Calculations on Cd2TeS [P-4m2] with SCAN yield a volume of 30 Å³ per atom.

Calculations on rutile HfO₂ [No. 136] with DFT (PBEsol) yield a volume of 12 Å³ per atom. In the lab, HfO2 (P21/c) shows a volume of 11.53 Å³/atom (diffraction).

With DFT (PBEsol), we obtain for Ti₃NbC₄ [No. 221] a volume of 10 Å³ per atom.

With DFT (PBE), we obtain for WC-type MoC (-0.75% strain applied along the [112̄0] axis) a volume of 10 Å³ per atom.

Calculations on B2 AuZn [Pm-3m] with DFT (PBE) yield a volume of 16 Å³ per atom. Experimentally, AuZn (Pm-3m) has a volume of 15.58 Å³/atom (diffraction).

With DFT (PBE), we obtain for Hg₃STe₂ [No. 119] a volume of 33 Å³ per atom.

With DFT (PBE), we obtain for layered LiRhO2 [R-3m] a volume of 10 Å³ per atom.

With DFT (PBE), we obtain for Ru₂Al₃ [No. 139] a volume of 14 Å³ per atom.

Calculations on fcc La [No. 225] with CHGNet 0.3.0 (machine-learned potential) yield a volume of 38 Å³ per atom. In the lab, La (Fm-3m) shows a volume of 37.03 Å³/atom (diffraction).

Calculations on NaTl-type LiGa (-3% biaxial strain parallel to (001)) with r2SCAN meta-GGA yield a volume of 14 Å³ per atom. Experiment gives unstrained LiGa (Fd-3m) a volume of 14.67 Å³/atom (diffraction).

Calculations on B11 TiAg [P4/nmm] with PET-OMAD-S (machine-learned potential) yield a volume of 17 Å³ per atom. When TiAg (P4/mmm) is measured, the volume is 17.17 Å³/atom (diffraction).

With PET-OMat-S (machine-learned potential), we obtain for cubic BAs [No. 216] (+3% biaxial strain parallel to (001)) a volume of 15 Å³ per atom. In experiments on unstrained BAs (F-43m), the volume is 13.63 Å³/atom (diffraction).